DFT results

We ran r2SCAN+rVV10 on P₂TeS₆ [R3] and found that its formation enthalpy is -0.17 eV atom⁻¹.
When Ca₈Sr₂Ba₃ [C2/m] is calculated with r2SCAN meta-GGA, the formation enthalpy is 0.08 eV atom⁻¹.
When GaPdYLa [Amm2] is calculated with r2SCAN meta-GGA, the formation enthalpy is -0.74 eV atom⁻¹.
When Cu₆Mg₆Y [Immm] is calculated with r2SCAN meta-GGA, the formation enthalpy is -0.10 eV atom⁻¹.
When Pt₂NiB [Pnma] is calculated with r2SCAN meta-GGA, the formation enthalpy is -0.21 eV atom⁻¹.
When AlAm2TaO6 [I4/m] is calculated with r2SCAN meta-GGA, the formation enthalpy is -3.18 eV atom⁻¹.
We ran r2SCAN meta-GGA on MgNa₂TeS₄ [Imma] and found that its formation enthalpy is -0.96 eV atom⁻¹.
When dilithium hexafluorozirconate (Li₂ZrF₆) [C2/c] is calculated with r2SCAN meta-GGA, the formation enthalpy is -3.65 eV atom⁻¹.
When Ga₂Pt₃Pd [Pmc2₁] is calculated with r2SCAN meta-GGA, the formation enthalpy is -0.61 eV atom⁻¹.
We ran r2SCAN meta-GGA on Ti4GaAlC2 [P-6m2] and found that its formation enthalpy is -0.82 eV atom⁻¹.
We ran r2SCAN meta-GGA on K3Na2OsO6 [C2/m] and found that its formation enthalpy is -1.57 eV atom⁻¹.
When MgCuGa [P-62m] is calculated with r2SCAN meta-GGA, the formation enthalpy is -0.17 eV atom⁻¹.
When Co₄Y₃Ge₄ [Immm] is calculated with r2SCAN meta-GGA, the formation enthalpy is -0.55 eV atom⁻¹.
We ran r2SCAN meta-GGA on LaPuN2I [P21/m] and found that its formation enthalpy is -1.68 eV atom⁻¹.
When C₉H₁₄CdN₃NaO₁₀ [P-1] is calculated with r2SCAN+rVV10, the formation enthalpy is -0.79 eV atom⁻¹.
We ran r2SCAN+rVV10 on RbPHSe₃ [C2/m] and found that its formation enthalpy is -0.54 eV atom⁻¹.
When BiSnInMg [P4mm] is calculated with r2SCAN+rVV10, the formation enthalpy is -0.02 eV atom⁻¹.
When Y8As4S3 [C2/m] is calculated with r2SCAN meta-GGA, the formation enthalpy is -1.88 eV atom⁻¹.
When PtK₂RbO₄ [I-4m2] is calculated with r2SCAN meta-GGA, the formation enthalpy is -1.22 eV atom⁻¹.
When Ti₂CaSrN₄ [P4mm] is calculated with r2SCAN meta-GGA, the formation enthalpy is -1.61 eV atom⁻¹.
When MnLa₇Br₁₂ [P-1] is calculated with r2SCAN+rVV10, the formation enthalpy is -1.82 eV atom⁻¹.
When Hf₄AlN₃ [P6₃/mmc] is calculated with r2SCAN meta-GGA, the formation enthalpy is -1.54 eV atom⁻¹.
We ran r2SCAN meta-GGA on Mg2NiZn3 [R-3m] and found that its formation enthalpy is -0.25 eV atom⁻¹.
When Fe₆CrGe [P4/mmm] is calculated with r2SCAN meta-GGA, the formation enthalpy is 0.07 eV atom⁻¹.
When RbBaVF6 [P3m1] is calculated with r2SCAN+U, the formation enthalpy is -3.57 eV atom⁻¹.
When Eu₄P₂I₃ [P-3m1] is calculated with r2SCAN+rVV10, the formation enthalpy is -1.68 eV atom⁻¹.
When In₄IBrCl₂ [P2/m] is calculated with r2SCAN+rVV10, the formation enthalpy is -0.75 eV atom⁻¹.
We ran r2SCAN+U on VBiO₃ [P2₁/c] and found that its formation enthalpy is -1.93 eV atom⁻¹.
We ran r2SCAN meta-GGA on Zr₅Sb₃ [P6₃/mcm] and found that its formation enthalpy is -0.77 eV atom⁻¹.
When calcium metagermanate garnet is calculated with r2SCAN meta-GGA, the formation enthalpy is -2.54 eV atom⁻¹. Experiment gives CaGeO3 (P-1) a formation enthalpy of -1280 kJ/mol (298 K, thermochemical tables).
We ran r2SCAN+rVV10 on Sn₃ZnCs₂Se₈ [P2₁2₁2₁] and found that its formation enthalpy is -0.80 eV atom⁻¹.
We ran r2SCAN meta-GGA on Ga₂LaSi₂ [P-3m1] and found that its formation enthalpy is -0.40 eV atom⁻¹.